Relaxed structures from a DFT study of interstitial Ar in As2Se3 (C2/m)

They can include metastable forms and reference structures, such as a clean host or a free molecule. Learned potentials proposed many of the starting structures, and made any amorphous part.

A periodic cell (ArAs20Se30), relaxed in r2SCAN+rVV10 with forces of up to 0.11 eV/Å left:
51
Lattice="-0.8078 0 9.4708 6.8407 -9.333 0.0162 6.8407 9.333 0.0162" pbc="T T T"
Ar 6.844 -3.731 0.032
Se 5.113 1.723 0.338
Se 4.673 -5.657 0.377
Se 4.673 -1.806 0.377
Se 11.952 0.145 0.355
Se 5.185 5.6 0.436
As 2.421 -1.803 1.276
As 9.623 -0.003 1.342
As 2.784 1.873 1.326
As 9.262 3.672 1.292
As 9.762 -3.733 1.402
Se 7.12 -7.301 2.735
Se 7.119 -0.167 2.736
Se 6.85 3.659 2.805
Se 6.851 7.54 2.805
Se 3.237 -3.734 3.086
Se 7.146 -3.734 3.071
Se 3.319 -0.056 3.178
Se 10.163 1.921 3.194
Se 10.401 -1.862 3.281
Se 3.558 3.728 3.265
As 1.083 0.055 4.05
As 7.925 1.81 4.064
As 7.889 5.597 4.06
As 8.18 -5.61 4.251
As 8.183 -1.858 4.251
As 4.692 -5.608 5.258
As 4.694 -1.859 5.259
As 4.956 1.811 5.439
As 4.99 5.601 5.443
As 11.794 0.055 5.453
Se 2.473 -1.86 6.223
Se 9.313 3.726 6.237
Se 9.557 -0.058 6.328
Se 2.719 1.925 6.31
Se 9.641 -3.732 6.419
Se 5.715 -3.734 6.458
Se 6.028 3.659 6.699
Se 6.028 7.54 6.696
Se 5.754 -7.302 6.769
Se 5.756 -0.166 6.772
As 3.112 -3.734 8.103
As 10.454 -1.803 8.226
As 3.248 -0.005 8.164
As 10.092 1.87 8.18
As 3.612 3.666 8.21
Se 8.201 -5.661 9.123
Se 8.204 -1.808 9.121
Se 7.684 5.599 9.075
Se 0.919 0.141 9.151
Se 7.762 1.723 9.167

A periodic cell (ArAs20Se30, charge +2), relaxed in r2SCAN+rVV10:
51
Lattice="-0.8078 0 9.4708 6.8407 -9.333 0.0162 6.8407 9.333 0.0162" pbc="T T T"
Se 4.834 -1.683 0.027
Se 4.958 -5.439 0.233
Se 5.057 1.776 0.203
Se 5.089 5.579 0.379
Se 12.03 0.243 0.566
As 9.612 -3.738 1.177
As 2.537 -1.869 1.192
As 2.757 1.818 1.16
As 9.412 3.861 1.272
As 9.719 0.138 1.496
Ar 6.634 -3.126 1.821
Se 7.103 -7.562 2.687
Se 7.081 3.722 2.698
Se 7.023 7.404 2.657
Se 7.228 0.038 2.99
Se 3.394 -3.673 3.063
Se 3.449 -0.046 3.097
Se 3.842 3.669 3.09
Se 10.349 1.996 3.267
Se 10.472 -1.835 3.415
As 8.573 -6.141 4.015
As 1.218 -0.145 3.997
As 8.03 5.605 4.055
As 8.099 1.995 4.178
Se 7.324 -4.386 4.493
As 8.413 -1.523 4.585
As 4.735 -1.825 5.323
As 11.726 0.118 5.299
As 4.85 1.936 5.267
As 4.923 5.79 5.326
As 4.724 -5.548 5.419
Se 2.467 -1.83 6.12
Se 2.46 2.006 6.068
Se 9.444 0.059 6.306
Se 9.311 3.717 6.361
Se 9.647 -3.541 6.506
Se 5.997 7.646 6.586
Se 5.79 -7.378 6.716
Se 5.64 0.02 6.72
Se 5.823 3.666 6.698
Se 5.499 -3.633 6.925
As 3.165 -3.718 7.985
As 3.2 0.045 8.031
As 10.405 -1.79 8.195
As 3.545 3.794 8.152
As 10.268 1.965 8.372
Se 7.962 -5.508 9.112
Se 8.14 -1.808 9.144
Se 0.886 0.101 9.114
Se 7.593 5.579 9.225
Se 7.908 1.788 9.286

A periodic cell (ArAs20Se30, charge +4), relaxed in r2SCAN+rVV10:
51
Lattice="-0.8078 0 9.4708 6.8407 -9.333 0.0162 6.8407 9.333 0.0162" pbc="T T T"
Se 5.233 -1.865 0.017
Se 11.882 0.058 0.223
Se 5.096 1.848 0.243
Se 5.044 5.535 0.195
Se 5.093 -5.575 0.251
As 9.457 -3.822 1.072
As 9.464 0.092 1.089
As 2.825 -1.868 1.32
As 2.727 1.864 1.367
As 9.569 3.744 1.388
Se 6.96 -3.741 2.513
Se 6.949 0.014 2.515
Ar 11.351 -1.887 2.626
Se 7.173 -7.5 2.665
Se 7.171 3.767 2.664
Se 7.504 7.467 2.683
Se 10.235 1.707 3.112
Se 3.399 3.883 3.097
Se 3.615 -3.845 3.203
Se 3.615 0.108 3.212
As 8.008 -5.563 3.984
As 7.999 1.829 3.984
As 6.993 -1.866 4.052
As 1.386 0.065 4.129
As 8.229 5.539 4.14
Se 9.452 -1.856 4.869
As 4.784 1.849 5.233
As 4.808 -5.595 5.26
As 4.609 -1.87 5.361
As 11.962 0.046 5.532
As 5.127 5.557 5.509
Se 2.58 1.951 6.155
Se 9.435 3.643 6.176
Se 9.538 -3.814 6.265
Se 2.401 -1.868 6.327
Se 9.534 0.09 6.284
Se 5.736 -3.733 6.609
Se 5.727 0.001 6.595
Se 5.893 -7.421 6.835
Se 5.886 3.687 6.822
Se 5.96 7.47 6.88
As 3.349 -3.681 8.118
As 3.343 -0.051 8.116
As 10.263 -1.868 8.234
As 10.343 2.014 8.201
As 3.511 3.587 8.171
Se 7.892 -1.875 8.911
Se 7.887 -5.632 9.122
Se 7.89 1.891 9.123
Se 1.064 -0.046 9.281
Se 7.906 5.643 9.3

A periodic cell (ArAs20Se30, charge -2), relaxed in r2SCAN+rVV10 with forces of up to 0.11 eV/Å left:
51
Lattice="-0.8078 0 9.4708 6.8407 -9.333 0.0162 6.8407 9.333 0.0162" pbc="T T T"
Se 5.171 -5.583 0.173
Se 5.174 -1.879 0.173
Se 11.901 -0.048 0.216
Se 5.061 1.919 0.2
As 9.333 -3.729 1.194
As 2.644 -1.792 1.383
As 9.488 3.659 1.394
As 9.473 -0.067 1.47
As 2.631 1.929 1.454
Se 6.942 -3.735 2.629
Ar 5.487 5.597 2.632
Se 7.1 -7.536 2.775
Se 7.098 0.069 2.772
Se 7.43 3.503 2.948
Se 7.43 7.693 2.95
Se 3.689 0.117 3.242
Se 3.657 -3.733 3.336
Se 10.027 -1.841 3.275
Se 10.53 1.747 3.254
Se 3.187 3.708 3.26
As 7.775 -5.597 4.112
As 7.769 -1.873 4.108
As 1.468 0.059 4.387
As 8.315 1.802 4.393
As 8.367 5.599 4.485
As 4.736 -5.587 5.184
As 4.735 -1.872 5.178
As 11.656 0.023 5.281
As 4.796 1.844 5.256
As 4.748 5.599 5.517
Se 2.457 -1.824 6.17
Se 9.302 3.694 6.186
Se 9.291 -3.73 6.256
Se 9.392 0 6.274
Se 2.543 1.866 6.256
Se 5.745 -7.502 6.647
Se 5.68 -3.731 6.601
Se 5.739 0.039 6.64
Se 5.725 3.739 6.789
Se 5.726 7.462 6.795
As 10.153 -1.839 8.075
As 3.31 3.706 8.059
As 3.386 0.072 8.18
As 10.224 1.789 8.187
As 3.493 -3.732 8.297
Se 7.76 -5.626 9.229
Se 7.758 -1.843 9.226
Se 0.992 -0.08 9.261
Se 7.835 1.942 9.274
Se 4.231 5.599 9.328
Se 7.819 5.601 9.479

A periodic cell (ArAs20Se30, charge +1, atomic moments summing to 0.7 μB), relaxed in r2SCAN+rVV10 with forces of up to 0.13 eV/Å left:
51
Lattice="-0.8078 0 9.4708 6.8407 -9.333 0.0162 6.8407 9.333 0.0162" pbc="T T T"
Se 4.795 -1.744 0.126
Se 4.947 -5.457 0.219
Se 5.073 1.761 0.287
Se 5.134 5.631 0.436
Se 12.024 0.204 0.471
As 2.501 -1.852 1.178
As 2.739 1.828 1.184
As 9.704 -3.768 1.254
As 9.424 3.862 1.311
As 9.704 0.092 1.435
Ar 6.741 -3.264 1.687
Se 6.948 -7.568 2.386
Se 7.094 3.731 2.739
Se 6.946 7.4 2.652
Se 7.226 0.012 2.97
Se 3.406 -3.631 3.079
Se 3.303 0.022 3.14
Se 3.716 3.672 3.063
Se 10.38 1.995 3.253
Se 10.492 -1.836 3.418
As 1.006 -0.009 3.85
As 8.406 -6.212 3.993
As 8.043 5.645 4.056
As 8.147 1.976 4.167
Se 7.278 -4.338 4.438
As 8.421 -1.546 4.555
As 11.754 0.096 5.301
As 4.712 -5.53 5.422
As 4.77 -1.813 5.386
As 4.879 1.927 5.361
As 4.952 5.746 5.362
Se 2.497 -1.762 6.136
Se 9.468 0.043 6.28
Se 2.607 2.061 6.307
Se 9.297 3.74 6.337
Se 9.66 -3.586 6.505
Se 6.012 7.626 6.601
Se 5.78 -7.364 6.715
Se 5.76 0.008 6.742
Se 5.896 3.693 6.712
Se 5.507 -3.639 6.954
As 3.14 -3.661 8.004
As 3.263 0.053 8.069
As 10.411 -1.827 8.225
As 3.551 3.734 8.166
As 10.242 1.979 8.324
Se 0.941 0.094 9.042
Se 8.023 -5.505 9.103
Se 8.151 -1.795 9.138
Se 7.584 5.588 9.237
Se 7.895 1.814 9.297

A periodic cell (ArAs20Se30, charge +3, atomic moments summing to 0.7 μB), relaxed in r2SCAN+rVV10:
51
Lattice="-0.8078 0 9.4708 6.8407 -9.333 0.0162 6.8407 9.333 0.0162" pbc="T T T"
Se 4.968 -5.438 0.227
Se 5.061 1.765 0.23
Se 5.111 5.584 0.365
Se 12.011 0.237 0.536
As 9.635 -3.737 1.175
As 2.564 -1.851 1.207
As 2.758 1.841 1.165
As 9.447 3.833 1.282
As 9.689 0.124 1.456
Ar 6.652 -3.14 1.833
Se 7.071 3.724 2.62
Se 7.039 7.413 2.592
Se 7.108 -7.531 2.734
Se 7.205 0.029 2.978
Se 3.375 -3.693 3.089
Se 3.44 -0.055 3.091
Se 3.818 3.682 3.102
Se 10.314 1.988 3.25
Se 10.465 -1.83 3.43
As 1.208 -0.154 3.986
As 7.991 5.598 4.016
As 8.568 -6.134 4.069
As 8.053 2.006 4.127
Se 7.308 -4.351 4.528
As 8.412 -1.506 4.591
As 4.719 -1.819 5.308
As 11.741 0.103 5.319
As 4.867 1.953 5.301
As 4.929 5.803 5.33
As 4.7 -5.565 5.403
Se 2.465 -1.844 6.139
Se 2.464 1.992 6.092
Se 9.461 0.073 6.331
Se 9.288 3.726 6.374
Se 9.656 -3.56 6.506
Se 5.998 7.652 6.612
Se 5.783 -7.367 6.728
Se 5.641 0.016 6.715
Se 5.828 3.677 6.73
Se 5.5 -3.66 6.899
As 3.163 -3.723 7.983
As 3.214 0.047 8.052
As 10.405 -1.777 8.195
As 3.565 3.805 8.152
As 10.275 1.962 8.352
Se 7.968 -5.506 9.126
Se 8.13 -1.817 9.13
Se 0.893 0.1 9.145
Se 7.661 5.578 9.181
Se 7.901 1.784 9.284
Se 4.051 -1.708 9.478

A periodic cell (ArAs20Se30, charge -2), relaxed in r2SCAN+rVV10 with forces of up to 0.21 eV/Å left:
51
Lattice="-0.8078 0 9.4708 6.8407 -9.333 0.0162 6.8407 9.333 0.0162" pbc="T T T"
Se 5.109 -5.784 0.32
Se 5.108 2.057 0.322
Se 11.737 -0.004 0.429
Se 4.888 5.608 0.406
As 3.133 -1.862 1.283
As 2.879 1.907 1.263
As 9.721 3.698 1.276
As 9.18 -3.759 1.527
As 9.185 0.027 1.524
Se 6.855 -4.417 2.534
Se 6.857 0.691 2.526
Se 7.745 7.473 2.621
Se 7.234 -7.714 2.927
Se 7.23 3.993 2.917
As 6.596 -1.868 3.017
Ar 11.726 -1.878 3.105
Se 3.441 3.829 3.244
Se 3.818 -3.827 3.333
Se 3.819 0.098 3.335
Se 10.283 1.773 3.263
Se 8.868 -1.86 3.583
As 8.07 -5.765 4.203
As 1.578 -0.067 4.206
As 8.066 2.04 4.19
As 8.415 5.672 4.214
As 4.984 -1.869 5.062
As 4.894 -5.684 5.397
As 4.896 1.952 5.398
As 4.835 5.599 5.644
As 11.673 -0.002 5.659
Se 2.635 1.876 6.257
Se 9.477 3.726 6.281
Se 9.394 -3.736 6.372
Se 9.391 0.01 6.37
Se 5.905 -3.781 6.552
Se 2.441 -1.867 6.552
Se 5.903 0.048 6.551
Se 5.835 -7.524 6.961
Se 5.834 3.792 6.969
Se 5.747 7.467 7.024
As 3.528 -3.629 7.98
As 3.524 -0.106 7.977
As 3.319 3.833 8.236
As 10.158 1.763 8.251
As 10.072 -1.86 8.418
Se 7.824 -5.704 9.207
Se 7.826 1.973 9.199
Se 7.703 -1.864 9.26
Se 1.273 -0.072 9.288
Se 8.117 5.674 9.303
Se 4.591 -1.861 9.454

A periodic cell (ArAs20Se30, charge +4), relaxed in HSE06:
51
Lattice="-0.8078 0 9.4708 6.8407 -9.333 0.0162 6.8407 9.333 0.0162" pbc="T T T"
Se 5.078 -5.578 0.217
Se 11.855 0.074 0.186
Se 5.081 1.852 0.208
Se 5.017 5.52 0.157
As 9.482 -3.838 1.071
As 9.489 0.113 1.09
As 2.834 -1.867 1.331
As 2.74 1.865 1.379
As 9.582 3.747 1.398
Se 7.005 -3.735 2.578
Ar 11.38 -1.882 2.605
Se 6.992 0.009 2.581
Se 7.207 -7.49 2.669
Se 7.203 3.757 2.668
Se 7.547 7.467 2.679
Se 10.257 1.722 3.108
Se 3.423 3.867 3.096
Se 3.624 -3.863 3.209
Se 3.625 0.123 3.221
As 8.05 -5.579 3.996
As 8.041 1.845 3.995
As 7.014 -1.866 4.1
As 1.41 0.074 4.114
As 8.252 5.529 4.125
Se 9.475 -1.856 4.869
As 4.763 1.852 5.229
As 4.786 -5.599 5.258
As 4.597 -1.871 5.372
As 11.926 0.041 5.539
As 5.089 5.561 5.517
Se 2.567 1.948 6.129
Se 9.527 -3.783 6.243
Se 9.421 3.642 6.152
Se 2.397 -1.869 6.315
Se 9.523 0.058 6.26
Se 5.7 -3.73 6.6
Se 5.692 -0.004 6.584
Se 5.845 -7.421 6.824
Se 5.835 3.686 6.813
Se 5.931 7.469 6.86
As 3.33 -3.667 8.118
As 3.324 -0.066 8.118
As 10.244 -1.868 8.246
As 10.305 2.035 8.187
As 3.474 3.568 8.155
Se 7.907 -1.879 8.941
Se 7.891 -5.643 9.149
Se 7.895 1.9 9.146
Se 1.079 -0.061 9.317
Se 7.923 5.659 9.336
Se 4.42 -1.865 9.443

A periodic cell (ArAs20Se30, charge +3, net moment 1 μB), relaxed in HSE06:
51
Lattice="-0.8078 0 9.4708 6.8407 -9.333 0.0162 6.8407 9.333 0.0162" pbc="T T T"
Se 4.901 -1.696 0.035
Se 5.036 1.791 0.195
Se 5.16 5.49 0.225
Se 4.934 -5.411 0.29
Se 11.98 0.272 0.624
As 9.645 -3.812 1
As 2.709 1.918 1.123
As 2.656 -1.776 1.237
As 9.434 3.921 1.291
As 9.699 0.246 1.473
Ar 6.738 -3.076 1.941
Se 7.031 3.751 2.61
Se 7.088 7.39 2.58
Se 7.135 -7.614 2.773
Se 3.356 -3.753 3.119
Se 3.48 -0.118 3.11
Se 7.19 0.055 3.124
Se 3.773 3.651 3.112
Se 10.247 2.017 3.201
Se 10.437 -1.792 3.458
As 1.263 -0.213 3.991
As 7.972 5.582 4.007
As 8.569 -6.204 4.093
As 8.011 2.074 4.125
Se 7.302 -4.448 4.644
As 8.405 -1.438 4.722
As 4.836 6.122 5.026
As 4.69 -1.869 5.315
As 11.693 0.279 5.331
As 4.861 1.886 5.299
As 4.71 -5.531 5.468
Se 2.494 1.898 6.038
Se 2.457 -1.908 6.168
Se 9.731 -3.501 6.414
Se 9.436 0.107 6.369
Se 5.977 7.782 6.412
Se 9.288 3.729 6.467
Se 5.605 -0.063 6.694
Se 5.788 -7.332 6.765
Se 5.793 3.538 6.777
Se 5.474 -3.688 6.927
As 3.106 -3.733 7.979
As 3.727 3.724 8.048
As 10.415 -1.854 8.114
As 3.248 0.027 8.087
As 10.283 1.978 8.464
Se 8.167 -1.936 9
Se 7.87 -5.596 9.166
Se 0.927 0.062 9.181
Se 7.691 5.622 9.164
Se 7.927 1.776 9.296

A periodic cell (ArAs20Se30, charge +2), relaxed in HSE06:
51
Lattice="-0.8078 0 9.4708 6.8407 -9.333 0.0162 6.8407 9.333 0.0162" pbc="T T T"
Se 4.816 -1.691 0.032
Se 5.018 1.751 0.158
Se 4.901 -5.392 0.285
Se 5.128 5.472 0.273
Se 11.992 0.297 0.617
As 9.619 -3.843 1.039
As 2.706 1.865 1.12
As 2.552 -1.813 1.195
As 9.393 3.962 1.289
As 9.724 0.266 1.492
Ar 6.685 -3.021 1.899
Se 7.144 -7.6 2.737
Se 7.027 3.728 2.714
Se 7.029 7.397 2.668
Se 3.347 -3.718 3.061
Se 3.473 -0.105 3.098
Se 7.229 0.041 3.138
Se 3.846 3.61 3.07
Se 10.277 2.018 3.229
Se 10.46 -1.809 3.467
As 8.606 -6.181 4.013
As 1.281 -0.186 4.009
As 7.988 5.591 4.044
As 8.059 2.044 4.193
Se 7.372 -4.429 4.541
As 8.423 -1.469 4.72
As 4.848 6.111 5.06
As 4.716 -1.868 5.34
As 11.701 0.266 5.331
As 4.868 1.875 5.292
As 4.769 -5.504 5.477
Se 2.506 1.954 6.011
Se 2.457 -1.889 6.105
Se 9.736 -3.505 6.441
Se 9.456 0.09 6.367
Se 9.343 3.705 6.403
Se 5.996 7.772 6.432
Se 5.597 -0.06 6.72
Se 5.81 -7.329 6.755
Se 5.79 3.531 6.783
Se 5.489 -3.647 6.957
As 3.116 -3.724 7.975
As 3.192 0.015 8.036
As 3.707 3.712 8.063
As 10.418 -1.872 8.153
As 10.265 1.996 8.444
Se 8.185 -1.934 9.042
Se 0.877 0.077 9.134
Se 7.873 -5.602 9.159
Se 7.603 5.621 9.21
Se 7.931 1.752 9.283

A periodic cell (ArAs20Se30, charge +1, net moment 1 μB), relaxed in HSE06:
51
Lattice="-0.8078 0 9.4708 6.8407 -9.333 0.0162 6.8407 9.333 0.0162" pbc="T T T"
Se 4.806 -1.775 0.087
Se 4.939 -5.42 0.168
Se 5.055 1.722 0.262
Se 11.992 0.292 0.532
Se 5.082 5.629 0.487
As 2.528 -1.886 1.136
As 2.768 1.761 1.219
As 9.656 -3.829 1.278
As 9.426 3.905 1.322
As 9.708 0.133 1.428
Ar 6.714 -3.185 1.822
Se 7.009 -7.584 2.447
Se 7.132 3.765 2.721
Se 6.976 7.405 2.662
Se 7.237 0.111 3.007
Se 3.72 3.66 3.003
Se 3.389 -3.62 3.077
Se 3.344 0.041 3.126
Se 10.369 2.016 3.263
Se 10.43 -1.829 3.415
As 1.067 -0.053 3.875
As 8.464 -6.275 3.995
As 8.043 5.654 4.059
As 8.154 2.028 4.185
Se 7.358 -4.441 4.531
As 8.393 -1.445 4.568
As 11.687 0.076 5.219
As 4.873 5.748 5.33
As 4.709 -5.568 5.38
As 4.79 -1.8 5.377
As 4.881 1.947 5.392
Se 2.521 -1.747 6.081
Se 9.449 0.061 6.206
Se 2.627 2.098 6.34
Se 9.309 3.75 6.332
Se 5.985 7.59 6.465
Se 9.625 -3.555 6.574
Se 5.736 -7.409 6.654
Se 5.74 0.028 6.745
Se 5.89 3.732 6.668
Se 5.482 -3.646 6.917
As 3.165 -3.701 7.934
As 3.254 0.024 8.081
As 3.514 3.684 8.168
As 10.417 -1.93 8.28
As 10.234 1.971 8.374
Se 8.043 -5.516 9.095
Se 0.953 0.069 9.059
Se 8.191 -1.786 9.156
Se 7.912 1.837 9.316
Se 7.599 5.592 9.253

A periodic cell (ArAs20Se30), relaxed in HSE06:
51
Lattice="-0.8078 0 9.4708 6.8407 -9.333 0.0162 6.8407 9.333 0.0162" pbc="T T T"
Ar 6.843 -3.732 0.029
Se 11.928 0.146 0.337
Se 5.087 1.723 0.321
Se 4.667 -5.666 0.362
Se 4.667 -1.797 0.361
Se 5.16 5.6 0.423
As 2.442 -1.798 1.288
As 9.631 0.002 1.338
As 2.791 1.867 1.323
As 9.283 3.668 1.303
As 9.773 -3.732 1.403
Se 7.135 -7.323 2.761
Se 7.136 -0.143 2.763
Se 6.868 3.669 2.844
Se 6.868 7.53 2.844
Se 7.172 -3.733 3.049
Se 3.238 -3.734 3.096
Se 3.311 -0.073 3.179
Se 10.154 1.937 3.195
Se 3.558 3.742 3.244
Se 10.401 -1.876 3.263
As 1.098 0.047 4.065
As 7.941 1.818 4.081
As 7.906 5.598 4.086
As 8.194 -5.606 4.23
As 8.195 -1.862 4.231
As 4.68 -5.604 5.279
As 4.682 -1.863 5.28
As 11.778 0.049 5.438
As 4.94 1.818 5.424
As 4.972 5.601 5.417
Se 2.474 -1.874 6.241
Se 9.566 -0.073 6.327
Se 2.727 1.941 6.309
Se 9.314 3.74 6.257
Se 9.64 -3.733 6.408
Se 5.693 -3.734 6.476
Se 5.739 -7.324 6.744
Se 5.74 -0.144 6.746
Se 6.009 3.67 6.659
Se 6.01 7.53 6.656
As 3.1 -3.735 8.101
As 10.433 -1.799 8.216
As 3.241 -0.001 8.167
As 10.084 1.865 8.184
As 3.592 3.662 8.2
Se 8.207 -5.671 9.139
Se 8.209 -1.799 9.138
Se 7.709 5.598 9.089
Se 0.945 0.142 9.169
Se 7.787 1.722 9.185

A periodic cell (ArAs20Se30, charge -2), relaxed in HSE06 with forces of up to 0.11 eV/Å left:
51
Lattice="-0.8078 0 9.4708 6.8407 -9.333 0.0162 6.8407 9.333 0.0162" pbc="T T T"
Se 5.137 -5.832 0.322
Se 5.136 2.107 0.326
Se 11.762 -0.004 0.377
Se 4.914 5.61 0.363
As 3.108 -1.863 1.197
As 2.915 1.919 1.239
As 9.758 3.684 1.253
As 9.126 -3.758 1.616
As 9.125 0.02 1.615
Se 6.909 0.696 2.541
Se 6.906 -4.424 2.552
Se 7.809 7.469 2.604
Se 7.292 -7.731 2.972
As 6.594 -1.875 2.994
Ar 11.712 -1.863 3.048
Se 7.288 4.009 2.961
Se 3.879 -3.8 3.341
Se 3.879 0.069 3.341
Se 10.279 1.78 3.309
Se 3.434 3.825 3.286
Se 8.85 -1.863 3.596
As 1.646 -0.082 4.202
As 8.117 2.085 4.249
As 8.484 5.685 4.214
As 8.123 -5.814 4.269
As 4.957 -1.873 4.96
As 4.856 -5.7 5.364
As 4.859 1.965 5.364
As 4.717 5.623 5.649
As 11.557 -0.021 5.665
Se 2.616 1.867 6.209
Se 9.459 3.739 6.234
Se 9.304 -3.75 6.4
Se 9.305 0.024 6.402
Se 5.859 -3.807 6.512
Se 5.856 0.075 6.511
Se 2.476 -1.867 6.562
Se 5.764 -7.55 6.91
Se 5.76 3.821 6.916
Se 5.649 7.467 7.015
As 3.568 -3.62 7.928
As 3.566 -0.116 7.927
As 10.165 1.721 8.279
As 3.326 3.88 8.265
As 10.052 -1.861 8.468
Se 7.848 -5.712 9.277
Se 1.313 -0.061 9.273
Se 7.851 1.982 9.271
Se 8.158 5.661 9.287
Se 4.611 -1.859 9.379
Se 7.686 -1.859 9.374

A periodic cell (ArAs20Se30, charge +4), relaxed in DD-RSH-CAM:
51
Lattice="-0.8078 0 9.4708 6.8407 -9.333 0.0162 6.8407 9.333 0.0162" pbc="T T T"
Se 5.083 -5.574 0.216
Se 11.86 0.072 0.189
Se 5.085 1.848 0.206
Se 5.023 5.522 0.16
As 9.471 -3.833 1.071
As 9.478 0.106 1.089
As 2.839 -1.868 1.336
As 2.733 1.868 1.379
As 9.575 3.742 1.398
Se 6.996 -3.741 2.571
Ar 11.389 -1.882 2.605
Se 6.983 0.015 2.574
Se 7.211 -7.493 2.672
Se 7.207 3.759 2.671
Se 7.549 7.467 2.686
Se 10.263 1.72 3.112
Se 3.429 3.87 3.099
Se 3.63 -3.858 3.219
Se 3.63 0.119 3.229
As 8.052 -5.579 4.006
As 8.043 1.845 4.004
As 7.015 -1.866 4.097
As 1.41 0.07 4.134
As 8.253 5.533 4.145
Se 9.481 -1.856 4.868
As 4.782 -5.593 5.241
As 4.759 1.848 5.212
As 4.591 -1.87 5.352
As 11.931 0.046 5.534
As 5.095 5.556 5.511
Se 2.561 1.953 6.127
Se 9.415 3.638 6.149
Se 9.528 -3.791 6.253
Se 2.385 -1.869 6.306
Se 9.524 0.066 6.27
Se 5.694 -3.728 6.597
Se 5.685 -0.004 6.581
Se 5.846 -7.412 6.827
Se 5.837 3.677 6.816
Se 5.93 7.469 6.868
As 3.333 -3.675 8.112
As 3.326 -0.058 8.112
As 10.249 -1.868 8.235
As 10.315 2.023 8.185
As 3.483 3.579 8.154
Se 7.899 -1.878 8.934
Se 7.887 -5.646 9.148
Se 7.891 1.903 9.145
Se 1.075 -0.06 9.319
Se 7.918 5.657 9.338
Se 4.424 -1.865 9.441

A periodic cell (ArAs20Se30, charge +3, net moment 1 μB), relaxed in DD-RSH-CAM with forces of up to 0.11 eV/Å left:
51
Lattice="-0.8078 0 9.4708 6.8407 -9.333 0.0162 6.8407 9.333 0.0162" pbc="T T T"
Se 5.061 1.786 0.192
Se 4.954 -5.409 0.251
Se 5.154 5.526 0.256
Se 12.012 0.269 0.589
As 9.649 -3.783 1.04
As 2.734 1.892 1.147
As 2.632 -1.81 1.238
As 9.434 3.865 1.311
As 9.704 0.201 1.443
Ar 6.728 -3.098 1.91
Se 7.068 3.748 2.633
Se 7.125 7.398 2.607
Se 7.147 -7.593 2.734
Se 3.498 -0.077 3.137
Se 7.211 0.034 3.072
Se 3.77 3.686 3.128
Se 3.394 -3.751 3.16
Se 10.269 1.985 3.22
Se 10.451 -1.808 3.475
As 1.277 -0.183 4.022
As 8.543 -6.172 4.088
As 8.03 2.036 4.138
As 8.021 5.587 4.057
Se 7.268 -4.416 4.639
As 8.401 -1.466 4.687
As 4.841 5.996 5.096
As 4.648 -1.827 5.26
As 11.684 0.198 5.298
As 4.843 1.919 5.274
As 4.67 -5.542 5.436
Se 2.426 -1.87 6.145
Se 2.473 1.947 6.059
Se 9.438 0.092 6.346
Se 9.689 -3.512 6.447
Se 9.257 3.728 6.447
Se 5.973 7.716 6.445
Se 5.589 -0.029 6.674
Se 5.779 3.605 6.728
Se 5.744 -7.353 6.763
Se 5.437 -3.677 6.89
As 3.125 -3.732 7.984
As 10.428 -1.84 8.125
As 3.27 0.037 8.074
As 3.67 3.751 8.065
As 10.32 1.972 8.413
Se 8.17 -1.886 9.033
Se 7.906 -5.576 9.156
Se 0.929 0.062 9.206
Se 7.678 5.623 9.213
Se 7.915 1.792 9.316
Se 4.1 -1.714 9.477

A periodic cell (ArAs20Se30, charge +2), relaxed in DD-RSH-CAM:
51
Lattice="-0.8078 0 9.4708 6.8407 -9.333 0.0162 6.8407 9.333 0.0162" pbc="T T T"
Se 4.822 -1.695 0.013
Se 4.935 -5.429 0.22
Se 5.044 1.769 0.165
Se 5.095 5.564 0.349
Se 12.012 0.264 0.551
As 9.625 -3.747 1.158
As 2.547 -1.877 1.205
As 2.77 1.81 1.171
As 9.417 3.874 1.289
As 9.723 0.159 1.496
Ar 6.637 -3.112 1.817
Se 7.148 -7.568 2.711
Se 7.091 3.724 2.72
Se 7.044 7.412 2.673
Se 7.252 0.042 3.023
Se 3.384 -3.679 3.087
Se 3.465 -0.045 3.104
Se 3.843 3.654 3.086
Se 10.35 1.987 3.271
Se 10.476 -1.829 3.425
As 8.587 -6.148 4.022
As 1.251 -0.156 4.013
As 8.028 5.602 4.062
As 8.116 2 4.188
Se 7.339 -4.387 4.493
As 8.433 -1.506 4.598
As 4.705 -1.817 5.321
As 11.709 0.118 5.289
As 4.839 1.939 5.264
As 4.899 5.806 5.298
As 4.722 -5.547 5.415
Se 2.451 -1.831 6.114
Se 2.477 2.016 6.054
Se 9.466 0.053 6.31
Se 9.311 3.713 6.354
Se 9.637 -3.522 6.5
Se 5.982 7.641 6.546
Se 5.766 -7.382 6.706
Se 5.599 0.021 6.713
Se 5.793 3.677 6.681
Se 5.468 -3.637 6.905
As 3.15 -3.726 7.972
As 3.18 0.034 8.034
As 3.536 3.792 8.137
As 10.412 -1.807 8.184
As 10.256 1.966 8.376
Se 7.974 -5.524 9.125
Se 8.166 -1.817 9.142
Se 0.892 0.102 9.156
Se 7.922 1.796 9.308
Se 7.6 5.585 9.256
